Formula	Symmetry	System	Functional	Remark	Result	lab value
Hf2SSe2Te	P3m1, no. 156	Cl_S defect, 25% Cl	PBE+D3(BJ)	doubtful	electronic DOS in a window of about ±0.4 eV centered on the Fermi energy 0.269 states/eV per atom	-
W2MoCrN4(010) slab	Cm, no. 8	5.7 Å film	r2SCAN	-	electronic DOS in a window of about ±0.2 eV centered on the Fermi energy 0.399 states/eV per atom; spin polarization near EF 8.63 %; maximum local spin moment 1.579 μ_B	-
Ga2PSb(100) slab	Pmn2_1, no. 31	8.3 Å film	LDA	-	CBM depth below vacuum 3.96 eV	-
lonsdaleite-type Sn(0001) slab	-	18.9 Å film, hydrogen-capped	revPBE+D3(BJ)	doubtful	electronic DOS in a window of about ±0.2 eV centered on the Fermi energy 0.023 states/eV per atom	-
Mo2S3Se	Pm, no. 6	two-dimensional (2D) nanosheet, 4 layers	LDA	doubtful	CBM depth below vacuum 5.82 eV	-
AgInSe2(11-20) slab	P3m1, no. 156	6.4 Å film	LDA	-	CBM depth below vacuum 4.76 eV	-
TaTi7Si8	Pmmm, no. 47	Nb_Ti defect (site 5 of 5), 1 in 14	PBE	-	electronic DOS in a window of about ±0.4 eV centered on the Fermi energy 0.580 states/eV per atom	-
In2AlGaTe4	P3m1, no. 156	-	rev-vdW-DF2	-	directionally averaged hole effective mass (harmonic mean) 0.160 m_e; Voigt–Reuss–Hill shear modulus 13.64 GPa; Young's modulus (Voigt–Reuss–Hill average) 34.11 GPa; maximum zone-centre vibrational frequency of the computational cell 365.0 1/cm; alloy formation enthalpy from the P-6m2 parent compounds InGaTe2 and InAlTe2 -3.598 meV/atom; Poisson's ratio (Hill) 0.251	-
Zn2SSe	P3m1, no. 156	neutral V_Zn defect (next to 1 S and 3 Se), 36-atom cell	PBE	-	mean outward relaxation of the nearest neighbours around the defect -0.121 angstrom; maximum displacement of a host atom from its unrelaxed position 0.147 angstrom	-
GaSbTe3	R3m, no. 160	two-dimensional (2D) nanosheet, 3 layers	LDA	doubtful	electronic DOS in a window of about ±0.2 eV centered on the Fermi energy 0.341 states/eV per atom	-
Zr2GeSi3O12	P2	-	r2SCAN	-	mass density 3.285 g/cm³; mean distance to the closest neighbouring atom 1.678 angstrom; unit cell dimension a 5.593 angstrom; lattice parameter b 5.590 angstrom; length of lattice vector c 8.707 angstrom; cell angle beta (conventional cell) 99.37 degrees	-
cubic CaTiO3	Pm-3m	-	PBE	-	Voigt–Reuss–Hill shear modulus 103.5 GPa; Young's modulus (Voigt–Reuss–Hill average) 259.8 GPa; elastic modulus C11 335.4 GPa; elastic modulus C12 97.79 GPa; elastic modulus C44 94.35 GPa	CaTiO3 (Pnma): shear modulus 106 GPa (ultrasonic interferometry)
Ti4Nb2C3N3	Pm, no. 6	-	LAK	-	formation energy from the elements -1.16 eV per atom	-
wurtzite SiC	-	neutral V_C defect, 36-atom cell	PBE	-	mean outward relaxation of the nearest neighbours around the defect -0.019 angstrom; maximum displacement of a host atom from its unrelaxed position 0.031 angstrom	-
zinc-blende AlAs	-	-	PBEsol	-	bulk modulus 72 GPa	bulk modulus 74 GPa (X-ray diffraction in a diamond anvil cell)
NbMoN2(11-20) slab	P6_3/mmc, no. 194	4.4 Å film	PBE	-	surface energy per unit area 2.57 J m⁻²	-
In2Ga2AlAs5	R3m, no. 160	-	PET-OMAD-S (machine-learned potential)	-	bulk modulus 59 GPa	-
MnP-type PtSi(001) slab	-	12.0 Å film	PBEsol	-	electronic DOS in a window of about ±0.2 eV centered on the Fermi energy 0.331 states/eV per atom	-
CsSbP2O8	P-3, no. 147	N_O defect (4-fold site), 12.5% N	PBE0	-	theoretical width of the largest electronic gap close to EF 2.600 eV; theoretical E_LUMO − E_HOMO 0.000 eV; total spin magnetic moment of the cell 1 μ_B; maximum local spin moment 0.625 μ_B	-
cubic perovskite KBiO3	-	-	PBEsol	-	average volume per atom 14.9 Å^3/atom	-
Zn3S2Se	Imm2, no. 44	-	r2SCAN	-	unit cell dimension a 3.875 angstrom; lattice parameter b 11.63 angstrom; length of lattice vector c 5.473 angstrom; mass density 4.568 g/cm³; mean distance to the closest neighbouring atom 2.349 angstrom; minimum atomic pair distance r_min 2.332 angstrom	-
In2GaAl3P6	P31m, no. 157	-	MACE-MPA-0 (machine-learned potential)	-	Voigt–Reuss–Hill shear modulus 38.56 GPa; Young's modulus (Voigt–Reuss–Hill average) 100.3 GPa; maximum zone-centre vibrational frequency of the computational cell 400.6 1/cm; alloy formation enthalpy from the P3m1 parent compounds GaAlP2 and InAlP2 0.908 meV/atom; Poisson's ratio (Hill) 0.301; HV (empirical estimate) 5.822 GPa	-
SnSi7	P3m1, no. 156	neutral V_Si defect (site 6 of 7), 32-atom cell, Sn-rich	SevenNet-0 (machine-learned potential)	-	ΔEf 0.35 eV	-
TaGeSi	P3_212, no. 153	-	r2SCAN	doubtful	electronic DOS in a window of about ±0.2 eV centered on the Fermi energy 0.339 states/eV per atom	-
GaN	-	(110) slab, about 10 Å thick, with Sc for the outermost Ga	r²SCAN+D3(BJ)	-	IP 3.26 eV	-
Ge2SeS	-	two-dimensional (2D) nanosheet	PBEsol	doubtful: it includes the strain energy of another functional's geometry	formation energy from the elements -0.18 eV per atom	-
Ge3H	-	two-dimensional (2D) nanosheet, with Br for the outermost H	HSE06	-	theoretical Eg^dir 0.961 eV	-
MoSeTe	Pm, no. 6	two-dimensional (2D) nanosheet, 1 layer	HSE06	-	CBM depth below vacuum 3.51 eV	-
TaSiC2	R3m	B substituting for Si, 1 in 7	PBE	doubtful	energy of substitution 1.73 eV	-
WCrB8	C2/m, no. 12	-	r2SCAN	-	electronic DOS in a window of about ±0.4 eV centered on the Fermi energy 0.122 states/eV per atom	-
GeBi2Te4	R3m, no. 160	two-dimensional (2D) nanosheet, 2 layers	r2SCAN	doubtful: so small a gap may close between the k-points	theoretical band gap 0.05 eV	bulk GeBi2Te4 (R-3m): band gap 0.18 eV
NiAs-type VP(10-10) slab	-	5.4 Å film	MS2	doubtful: it includes the strain energy of another functional's geometry	surface energy per unit area 1.78 J m⁻²	-